DFT results

1. tin disulfide (R-3m, #166), germanium incorporated on the tin sublattice (site 1 of 2), 1-in-12 replacement: rVV10 substitution energy 0.8 eV
2. Cu1 H2 O5 Se1 (P-1, #2), fluorine incorporated on the oxygen sublattice (site 5 of 5), 1-in-20 replacement: PBEsol+DMFT largest lasting moment of a d shell in the paramagnet 0.957 μB, largest instantaneous moment of a d shell 1.000 μB
3. ZrTa3C4 (Pmmm), Ti substituting for Zr, 1 in 4: r2SCAN+SOC substitution energy -0.1 eV
4. Mn1 Pd9 Sc2 (P4/mmm, #123): HSE density of states within about 0.4 eV of the Fermi level 0.512 states/eV per atom, spin polarisation near the Fermi level -10.31 %, largest spin moment on one atom 4.518 μB
5. La7NdRh2Ag6 (Fmm2): PET-OMat-S (machine-learned potential) volume 28 Å³/atom
6. Cd4 Hg4 S5 Te3 (Pm, #6), neutral mercury vacancy defect (site 2 of 4), 32-atom supercell, referenced to the pure elements: HSE (remark: doubtful: it includes the strain energy of another functional's geometry) formation energy 2.1 eV
7. Ga3 Rh1 Sc2(10-10) surface (P63/mmc, #194), film 4.5 angstroms in thickness: HSE work function 3.5 eV
8. Ag2 Ca1 Mg5(100) surface (Immm, #71), film 9.0 angstroms in thickness: r2SCAN+SOC work function 3.2 eV
9. Ba1 Ca1 Zn1, (110) film, thickness ≈ 11 Å, La substituted for the outermost Ba: r²SCAN work function 3.0 eV
10. HfPtZn (P-62m), V substituting for Hf, 11.1% V: r²SCAN density of states within about 0.4 eV of the Fermi level 0.542 states/eV per atom, spin polarisation near the Fermi level -0.55 %, net spin moment of the cell 2.456 μB, largest spin moment on one atom 2.260 μB
11. Mo2 O10 Ta1 V1 (P4mm, #99): HSE12 largest spin moment on one atom 0.889 μB
12. B2 Ir1 La1 Ru1(100) surface (I-4m2, #119), film 5.9 angstroms in thickness: SG4 work function 4.1 eV
13. HfZrGa2 (I41md): GGA-PBEsol lattice constant a 3.821 Å, lattice constant c 20.18 Å, density 9.224 g/cm³, mean distance to the nearest neighbour 2.641 Å, shortest distance between two atoms 2.507 Å
14. NaNdO2 (I41/amd): PBEsol+SOC net magnetic moment 0.7 μB/atom
15. Ag10 As1 P1 Zn2 (I4/mmm, #139): r²SCAN density 8.724 g/cm³, mean distance to the nearest neighbour 2.677 Å, lattice constant a 6.137 Å, lattice constant c 13.30 Å, mean distance from P to its 8 nearest neighbours 2.615 Å, mean distance from As to its 8 nearest neighbours 2.694 Å
16. chalcopyrite copper aluminum ditelluride, rhenium incorporated on the copper sublattice, 1-in-10 replacement: HSE12s (remark: doubtful) calculated widest gap near the Fermi level 0.642 eV, calculated gap between filled and empty levels 0.642 eV; vs lab value: undoped CuAlTe2 (I-42d): band gap = 2.18 eV (single crystal, 80 K, absorption edge from transmission and reflection)